Computed values

Task: estimate the AM05 result for Pd2As in Cmc21 (-1.2% biaxial strain in the (001) plane).
Answer: DOS within ~0.4 eV of EF 0.383 states/eV per atom

Task: estimate the DFT (PBEsol) result for Ti3VO8 in Pm.
Answer: formation enthalpy -2.9 eV/atom

In experiments on unstrained Co2B (I4/mcm), the volume is 8.85 Å³/atom (diffraction).
Task: estimate the HSE06 hybrid DFT result for tetragonal dicobalt boride (Co2B) in I4/mcm (uniaxial [110] strain of +0.5%) (remark: doubtful).
Answer: volume 9 Å³/atom

Q: What does vdW-DF-cx give for tetragonal FeAlSn in I4mm (+0.75% isotropic strain within the (001) plane)?
A: The DOS within ~0.2 eV of EF is 0.198 states/eV per atom, the average electron speed at the Fermi level is 5.794 10⁵ m/s, the spin polarization ratio near the Fermi energy is 84.95 % and the max. atomic spin moment ms is 1.169 μB.

Task: estimate the SOGGA result for rhombohedral Sc4AgHg2In in R-3m (keeping the Sc4AgZn2In lattice).
Answer: calculated E_gap 0.0 eV

Task: estimate the PET-OMAD-S (machine-learned potential) result for Li2V2Se3S in P3m1 (on the lattice of Li2Nb2Se3S).
Answer: GH 38.60 GPa, Hill-averaged Young's modulus 92.63 GPa, elastic constant C11 125.5 GPa, elastic constant C12 31.37 GPa, elastic constant C13 17.36 GPa and elastic constant C33 89.04 GPa

Task: estimate the DFT (PBEsol) result for orthorhombic CaInBr3 in Pnma.
Answer: volume 32 Å³/atom

Q: What does PET-OMat-S (machine-learned potential) give for tetragonal La2FeIr4Si3 in P-4m2 (remark: not the ground state)?
A: The volume is 18 Å³/atom.

Q: What does DFT (PBEsol) give for rhombohedral ZnSnCl6 in R-3 (+1.5% isotropic strain within the (0001) plane)?
A: The strain energy is 0.957 meV/atom and the average of the two in-plane principal stresses (tension taken as positive) is 0.581 GPa.

Q: What does r2SCAN meta-GGA give for orthorhombic CdHg2Te3 in F222?
A: The volume is 28 Å³/atom.

Q: What does DFT (PBEsol) give for orthorhombic NiSi2P3 in Imm2 (uniaxial [001] strain of +3%)?
A: The DOS within ~0.2 eV of EF is 0.215 states/eV per atom, the strain energy is 5.622 meV/atom and the σ (uniaxial, tension positive) is 3.730 GPa.

Task: estimate the HSE06+D3(BJ) result for monoclinic C12H6N2O2S2 in P2_1/c (remark: doubtful).
Answer: electron effective mass 2.65 m_0

Task: estimate the DFT (PBEsol) result for tetragonal VCoFe in P4/nmm.
Answer: ρ 8.181 g/cm^3, mean distance to the closest neighbouring atom 2.392 angstrom, cell parameter a 2.888 angstrom, c-axis length 8.068 angstrom and ⟨dNN⟩ (Co site, 8-fold coordination) 2.448 angstrom

Q: What does DFT-LDA give for monoclinic Zr2Au4Zn3 in C2/m (remark: doubtful: it includes the strain energy of another functional's geometry)?
A: The formation enthalpy is -0.4 eV/atom.

Q: What does DFT (PBEsol) give for hexagonal Ru9Pt in P-6m2?
A: The volume is 13 Å³/atom.

Q: What does r2SCAN+rVV10 give for TiHf2S2Se4 in P3m1 (at 0.5 GPa)?
A: The volume is 23 Å³/atom.

Task: estimate the mBEEF result for rhombohedral divanadium trisulfide (V2S3) in R-3c (remark: doubtful: the average over energy may be far from the value at the Fermi level itself, and can even change the other way).
Answer: DOS within ~0.2 eV of EF 0.641 states/eV per atom

Q: What does r2SCAN+D3(BJ) give for K6GaBAs4 in C2?
A: The harmonic average of the effective mass of holes over crystal directions is 1.365 m_0.

Q: What does DFT (PBEsol) give for rhombohedral Ga3AlBP5 in R3m?
A: The incompressibility is 93 GPa.

Task: estimate the r2SCAN meta-GGA result for orthorhombic PbGe3Se2Te2 in Fmm2.
Answer: volume 29 Å³/atom

Task: estimate the optPBE-vdW result for orthorhombic Ni5Ge in Cmme (spin-polarized, FM) (remark: doubtful: it includes the strain energy of another functional's geometry).
Answer: formation enthalpy -0.1 eV/atom

Task: estimate the DFT (PBEsol) result for orthorhombic Sc3ZnC in Cmcm.
Answer: lowest Γ-point phonon frequency excluding acoustic modes (imaginary reported as negative) 90.72 cm^-1

Q: What does HSE06 hybrid DFT give for orthorhombic Ru3Pt in Imm2?
A: The volume is 14 Å³/atom.

Task: estimate the r2SCAN meta-GGA result for monoclinic Ga5AlP2Sb4 in C2 (-1.6% isotropic strain within the (001) plane).
Answer: electron effective mass 0.10 m_0

Q: What does r2SCAN meta-GGA give for trigonal GeSi4C5 in P3m1 (keeping the SnSi4C5 lattice)?
A: The incompressibility is 164 GPa.

Task: estimate the r2SCAN meta-GGA result for monoclinic CaOF in C2/m (under biaxial strain of +3.6% in the (001) plane, other dimensions fixed).
Answer: average of the two in-plane principal stresses (tension taken as positive) 6.473 GPa

Task: estimate the SevenNet-l3i5+D3(BJ) (machine-learned potential) result for rhombohedral BaAl2TiO6 in R-3 (remark: without LO-TO splitting).
Answer: highest-frequency Γ mode without LO–TO splitting 644 cm^-1

Q: What does rVV10 give for monoclinic IrGeTe4 in P2/m?
A: The volume is 27 Å³/atom.

Task: estimate the r2SCAN meta-GGA result for hexagonal TaVGe in P-62m.
Answer: net magnetic moment μ 0.4 μ_B/atom

Task: estimate the MACE-MPA-0 (machine-learned potential) result for cubic LiTiIrSi in F-43m.
Answer: formation enthalpy -0.8 eV/atom

In the lab, unstrained ZrNi2Si2 (I4/mmm) shows a volume of 13.61 Å³/atom (diffraction).
Task: estimate the TM result for tetragonal ZrNi2Si2 in I4/mmm (-1% isotropic strain within the (001) plane).
Answer: volume 13 Å³/atom

Task: estimate the HSE06 hybrid DFT result for rhombohedral Zn3In2Se6 in R3 (uniaxial [11-20] strain of +1.5%).
Answer: calculated E_gap 1.9 eV